Simulation summary

Compound	Symmetry	Case	Functional	Result	measured
LaRu3Si2	P6/mmm	-	PBEsol	lattice constant a 5.623 Å; lattice constant c 3.590 Å; density 8.417 g/cm³; mean distance to the nearest neighbour 2.558 Å	a = 5.676, c = 3.558 Å (powder XRD at room temperature)
Ga2AlN2P	P3m1	+0.75% (0001) biaxial strain	PBE	lattice constant a 3.424 Å; lattice constant c 16.83 Å; density 4.380 g/cm³; mean distance to the nearest neighbour 2.026 Å; shortest distance from Al to its first shell of neighbours 1.902 Å; longest distance from Al to its first shell of neighbours 2.032 Å	-
HfZrTi2W8	P3m1	-2.4% biaxial strain in the (0001) plane	PBE	lattice constant a 5.253 Å; lattice constant c 8.809 Å; density 14.48 g/cm³; mean distance to the nearest neighbour 2.762 Å; shortest distance from Hf to its first shell of neighbours 3.083 Å; longest distance from Hf to its first shell of neighbours 3.344 Å	-
ZrMoPI	Pmm2	-	PBE+D3(BJ)	lattice constant a 3.392 Å; lattice constant b 3.549 Å; lattice constant c 6.805 Å; density 6.994 g/cm³; mean distance to the nearest neighbour 2.641 Å	-
CsFe2F5	C2/c	-	PBE+U	lattice constant a 9.430 Å; lattice constant b 10.91 Å; lattice constant c 6.940 Å; β of the conventional cell 128.2 °	-
calcite-type NaNO3	-	-	r²SCAN	lattice constant a 5.066 Å; density 2.345 g/cm³; mean distance to the nearest neighbour 1.480 Å	a = 5.07, c = 16.829 Å (nitratite), density 2.26 g/cm³ (trigonal, single crystal)
PBr3	P63	+0.5% (0001) biaxial strain	r²SCAN+D3(BJ)	lattice constant a 6.681 Å; lattice constant c 6.932 Å; density 3.355 g/cm³; mean distance to the nearest neighbour 2.238 Å; shortest distance from Br to its first shell of neighbours 2.238 Å; longest distance from Br to its first shell of neighbours 2.238 Å	unstrained PBr3 (Pnma): density 3.47 g/cm³ (from unit cell)
orthorhombic Mo2C	-	+1% (001) biaxial strain	PBE	lattice constant a 4.786 Å; lattice constant b 6.122 Å; lattice constant c 5.176 Å; density 8.930 g/cm³; mean distance to the nearest neighbour 2.094 Å; shortest distance from Mo to its first shell of neighbours 2.094 Å	Mo2C (orthorhombic beta phase, Pbcn): a = 4.733, b = 6.029, c = 5.205 Å (300 K, Pbcn setting, powder XRD, on the paper's own axes); unstrained Mo2C (orthorhombic, Pbcn): density 9.18 g/cm³ (298 K)
Mn6GaAl	Cmmm	+2.4% (001) biaxial strain	PBEsol	lattice constant a 5.398 Å; lattice constant b 7.040 Å; lattice constant c 5.208 Å; density 7.155 g/cm³; mean distance to the nearest neighbour 2.571 Å; shortest distance from Ga to its first shell of neighbours 2.571 Å	-
CsMn2P2	I4/mmm	-	PBEsol	lattice constant a 3.757 Å; lattice constant c 14.48 Å; density 4.950 g/cm³; mean distance to the nearest neighbour 2.514 Å; shortest distance from Mn to its first shell of neighbours 2.251 Å; longest distance from Mn to its first shell of neighbours 2.251 Å	a = 4.074, c = 14.12 Å (10 K, X-ray powder diffraction)
CdZn3S4	P3m1	+1.2% uniaxial deformation along [1-100]	PBEsol	lattice constant a 3.885 Å; lattice constant c 12.71 Å; density 4.404 g/cm³; mean distance to the nearest neighbour 2.340 Å; shortest distance from S to its first shell of neighbours 2.309 Å; longest distance from S to its first shell of neighbours 2.506 Å	-
SnGe4Si	P3m1	-2.25% biaxial strain in the (11-20) plane	PBE	lattice constant a 4.090 Å; lattice constant c 9.936 Å; density 4.956 g/cm³; mean distance to the nearest neighbour 2.459 Å; shortest distance from Ge to its first shell of neighbours 2.384 Å; longest distance from Ge to its first shell of neighbours 2.636 Å	-
Mn3Co3GaGe	P4mm	-	PBEsol	lattice constant a 3.811 Å; lattice constant c 6.284 Å; density 8.805 g/cm³; mean distance to the nearest neighbour 2.432 Å; shortest distance from Co to its first shell of neighbours 2.416 Å; longest distance from Co to its first shell of neighbours 2.697 Å	-
FeCo4Ni3	P3m1	-	PBEsol	lattice constant a 2.452 Å; lattice constant c 16.05 Å; density 9.292 g/cm³; mean distance to the nearest neighbour 2.435 Å; shortest distance from Ni to its first shell of neighbours 2.434 Å; longest distance from Ni to its first shell of neighbours 2.474 Å	-
rock-salt NaBr	Fm-3m	at 2 GPa	PBE	lattice constant a 5.874 Å; density 3.373 g/cm³; mean distance to the nearest neighbour 2.937 Å; shortest distance from Br to its first shell of neighbours 2.937 Å; longest distance from Br to its first shell of neighbours 2.937 Å; change in volume -8.123 %	NaBr (Fm-3m) at ambient pressure: density 3.205 g/cm³; NaBr (cubic, Fm-3m) at ambient pressure: a = 5.96 Å (single crystal)
Ga3AlO6	Cm	-1.6% (001) biaxial strain	PBEsol	lattice constant a 12.00 Å; lattice constant b 2.976 Å; lattice constant c 5.827 Å; density 5.450 g/cm³; mean distance to the nearest neighbour 1.829 Å; shortest distance from Ga to its first shell of neighbours 1.817 Å	-
PtCuAl4	Cmmm	at 12 GPa	r²SCAN	lattice constant a 5.605 Å; lattice constant b 8.123 Å; lattice constant c 4.053 Å; density 6.598 g/cm³; mean distance to the nearest neighbour 2.449 Å; shortest distance from Pt to its first shell of neighbours 2.467 Å	-
Co2PtNiGe8	C2/m	+0.8% (001) biaxial strain	r²SCAN	lattice constant a 13.53 Å; lattice constant b 4.068 Å; lattice constant c 6.944 Å; density 8.403 g/cm³; mean distance to the nearest neighbour 2.436 Å; shortest distance from Pt to its first shell of neighbours 2.562 Å	-
HfZrTi2N4	R3m	+2% (0001) biaxial strain	PBE	lattice constant a 3.190 Å; lattice constant c 30.08 Å; density 7.917 g/cm³; mean distance to the nearest neighbour 2.211 Å; shortest distance from Zr to its first shell of neighbours 2.270 Å; longest distance from Zr to its first shell of neighbours 2.308 Å	-
1T-HfSe2	P-3m1	-1.6% (0001) biaxial strain	PBE+D3(BJ)	lattice constant a 3.656 Å; lattice constant c 6.114 Å; density 7.894 g/cm³; mean distance to the nearest neighbour 2.654 Å; shortest distance from Hf to its first shell of neighbours 2.654 Å; longest distance from Hf to its first shell of neighbours 2.654 Å	unstrained HfSe2 (C6, P-3m1): a = 3.733, c = 6.146 Å; unstrained HfSe2 (P-3m1): density 7.46 g/cm³
Bi3Se4Br	C2/m	+1.6% uniaxial deformation along [010]	PBEsol	lattice constant a 20.30 Å; lattice constant b 4.122 Å; lattice constant c 11.93 Å; density 7.523 g/cm³; mean distance to the nearest neighbour 2.812 Å; shortest distance from Se to its first shell of neighbours 2.721 Å	-
MgZn2In2O6	R3m	+0.8% biaxial strain in the (0001) plane	PBEsol	lattice constant a 3.447 Å; lattice constant c 41.35 Å; density 5.627 g/cm³; mean distance to the nearest neighbour 2.004 Å; shortest distance from Zn to its first shell of neighbours 1.942 Å; longest distance from Zn to its first shell of neighbours 2.064 Å	-
Li3TmV4O12	P1	-	PBE+U	lattice constant a 6.362 Å; lattice constant b 6.362 Å; lattice constant c 6.390 Å	-
InGaS3	R3c	-	PBE	lattice constant a 6.445 Å; lattice constant c 17.33 Å; density 4.487 g/cm³; longest distance from S to its first shell of neighbours 2.699 Å	-